{"formula": "PtCuAl3", "sg": "P3m1", "case": "+2% biaxial strain in the (0001) plane, other dimensions held", "xc": "PBE", "theoretical VBM–CBM gap [eV]": 0.00}
{"formula": "TaAsO", "sg": "P2₁/c", "xc": "PBEsol", "E_f [eV atom⁻¹]": -1.30}
{"formula": "InBiSe₃", "case": "two-dimensional (2D) nanosheet, -1.6% biaxial strain in its plane", "xc": "PBE", "nearest-neighbor distance averaged over all atoms [Å]": 2.805, "thickness between the outermost atoms [Å]": 6.826, "minimum first-shell coordination distance d_min of In [Å]": 2.685, "longest In–neighbour distance in the first coordination sphere [Å]": 2.964}
{"formula": "Nb₃CoS₆", "sg": "P6₃22", "case": "-1.5% biaxial strain in the (0001) plane", "xc": "SevenNet-0 (machine-learned potential)", "cell volume per atom [A^3/atom]": 16.6}
{"formula": "Sn₂GeTe₃", "sg": "P-3m1", "case": "+0.8% uniaxial strain along [1-100]", "xc": "PBE", "cell volume per atom [A^3/atom]": 30.8}
{"formula": "TiCuCaO₄", "sg": "I4mm", "case": "on the lattice of SrCuTiO4", "xc": "PBE+U", "theoretical VBM–CBM gap [eV]": 0.00}
{"formula": "PbLi₃", "sg": "Fm-3m", "xc": "PBE", "density of states N(E) averaged over approximately E_F ± 0.2 eV [states/eV per atom]": 0.329, "⟨v_F⟩ [10⁵ m/s]": 8.206}
{"formula": "ordered Ba₀.₅Sr₀.₅NbO₃", "sg": "Fm-3m", "xc": "PBE", "density of states N(E) averaged over approximately E_F ± 0.2 eV [states/eV per atom]": 0.238}
{"formula": "B2 FeV", "xc": "LDA", "density of states N(E) averaged over approximately E_F ± 0.2 eV [states/eV per atom]": 1.456, "⟨v_F⟩ [10⁵ m/s]": 2.626, "spin polarisation near the Fermi level [%]": 57.57, "VRH shear modulus G [GPa]": 53.64, "polycrystalline Young's modulus (Hill) [GPa]": 150.7, "C12 [GPa]": 242.7, "expt.": "shear modulus = 65.6 GPa (ultrasonic pulse-echo)"}
{"formula": "delta-WN", "sg": "P-6m2", "case": "+1% uniaxial strain along [1-100]", "xc": "r²SCAN", "density of states N(E) averaged over approximately E_F ± 0.2 eV [states/eV per atom]": 0.493, "⟨v_F⟩ [10⁵ m/s]": 7.272, "energy relative to the unstrained structure [meV atom⁻¹]": 1.604, "uniaxial stress (+ tensile, − compressive) [GPa]": 5.369}
{"formula": "Sn4S5Se3", "case": "sheet", "xc": "SCAN", "remark": "doubtful", "IP [eV]": 6.39}
{"formula": "ZrPtS2Se2", "case": "sheet, +1.5% biaxial strain in its plane", "xc": "HSE06@PBE", "theoretical minimum direct band gap [eV]": 1.819}
{"formula": "cubic Mg₂Ge", "case": "on the lattice of Mg2Si", "xc": "PBEsol", "remark": "doubtful: the gap is so narrow that the bands may be crossed or inverted", "theoretical VBM–CBM gap [eV]": 0.06, "expt.": "unstrained Mg2Ge (Fm-3m): band gap = 0.54 eV (polycrystal)"}
{"formula": "zinc-blende CdTe", "xc": "GLLB-SC", "directional harmonic mean hole mass ⟨1/m_h*⟩⁻¹ [m_0]": 0.192, "expt.": "hole mass = 0.72 mₑ (of the heavy hole)"}
{"formula": "ordered InSe₀.₇₅S₀.₂₅", "sg": "P3m1", "xc": "r2SCAN+D3(BJ)", "theoretical VBM–CBM gap [eV]": 0.94}
{"formula": "Al2MnAg", "sg": "P4/mmm", "case": "on the lattice of Al2MnCu", "xc": "PBEsol", "theoretical VBM–CBM gap [eV]": 0.00}